L10 NiFe, under biaxial strain of -2% in the (001) plane; DFT-PBEsol; mean atomic volume 10.6 Å^3/atom [expt.: unstrained NiFe (P4/mmm): volume = 11.49 Å³/atom (diffraction)]
Ga1 O6 Sb1 Sr2 (space group Fm-3m, #225); PET-MAD-S 1.6+D3(BJ) (machine-learned potential); mean atomic volume 12.1 Å^3/atom
ordered W0.5Mo0.5Se2, 2D form, uniaxial strain ε_yy = +1.2%, y in-plane and ⊥ shortest lattice vector; LAK; electron affinity (EA) 3.68 eV
Co1 Ni2 Ru1 Si8 (space group P2/m, #10), under biaxial strain of -3% in the (001) plane; DFT (LDA); unit-cell edge length a 6.438 Å; length of lattice vector b 3.659 Å; c 6.793 Å; calculated density 5.509 g cm⁻³; average distance from each atom to its closest neighbor 2.275 Å; minimum first-shell distance around Si 2.258 Å
Mo1 Ni1 O8 Sr4 (space group Cmmm, #65); PBE+U; highest spin moment of any atom 1.780 Bohr magnetons
Cu2 Mg1 S4 Sn1 (space group P-3m1, #164), at 2 GPa; AM05; mean atomic volume 21.3 Å^3/atom
Ni1 Ru1 (space group P2/m, #10); DFT (LDA); mean atomic volume 11.7 Å^3/atom
MgZn2O3 (space group Imm2); PBE+D3; orientationally averaged effective hole mass (harmonic average) 0.659 m0